Calculated properties

[r2SCAN] CdInGaSe2Te2 (C2), at 1 GPa: a = 8.490 Å, b = 11.36 Å, lattice parameter c = 6.095 Å, mass density = 5.517 g/cm3, mean nearest-neighbour (NN) spacing = 2.540 Å, min. Ga–1NN distance = 2.427 Å
[r2SCAN] As2 Fe2 Rb1 (I4/mmm, No. 139): a = 3.637 Å, lattice parameter c = 15.46 Å, mass density = 5.636 g/cm3, mean nearest-neighbour (NN) spacing = 2.598 Å, avg. distance from Fe to its 4 NNs = 2.381 Å [expt.: a = 3.871, c = 14.464 Å (tetragonal ThCr2Si2 type, 300 K, powder X-ray diffraction)]
[r2SCAN] Ir2 Mg1 Sn2 (P-3m1, No. 164): a = 4.472 Å, lattice parameter c = 5.428 Å, mass density = 11.41 g/cm3, mean nearest-neighbour (NN) spacing = 2.688 Å
[r2SCAN] Pd3 Pt6 Sc1 Y2 (C2/m, No. 12), (010)-plane biaxial strain: +1.5%: a = 10.15 Å, b = 5.643 Å, lattice parameter c = 7.129 Å, mass density = 13.93 g/cm3, mean nearest-neighbour (NN) spacing = 2.809 Å, min. Y–1NN distance = 2.823 Å
[r2SCAN] At3 Ca1 Na1 (P63/mmc, No. 194), P = 2 GPa: a = 8.248 Å, lattice parameter c = 7.224 Å, mass density = 5.408 g/cm3, mean nearest-neighbour (NN) spacing = 3.323 Å, min. At–1NN distance = 3.122 Å, largest At–ligand distance in the first coordination shell = 3.122 Å
[HSE06] wurtzite H4NF, P = 6 GPa: a = 4.460 Å, mass density = 1.249 g/cm3, mean nearest-neighbour (NN) spacing = 1.121 Å, min. N–1NN distance = 1.032 Å, largest N–ligand distance in the first coordination shell = 1.036 Å, relative volume change = -18.69 % [expt.: H4NF (hP4, P63mc) at ambient pressure: a = 4.44 Å; H4NF (wurtzite (B4), P63mc) at ambient pressure: density 1.0092 g/cm³]
[r2SCAN] Nb6 W1 Zn1 (I4/mmm, No. 139): a = 4.625 Å, lattice parameter c = 12.97 Å, mass density = 9.655 g/cm3, mean nearest-neighbour (NN) spacing = 2.813 Å
[HSE06] Mg2Cd3SeTe4 (R3m): a = 4.557 Å, lattice parameter c = 55.58 Å, mass density = 4.861 g/cm3, mean nearest-neighbour (NN) spacing = 2.751 Å, min. Cd–1NN distance = 2.740 Å, largest Cd–ligand distance in the first coordination shell = 2.840 Å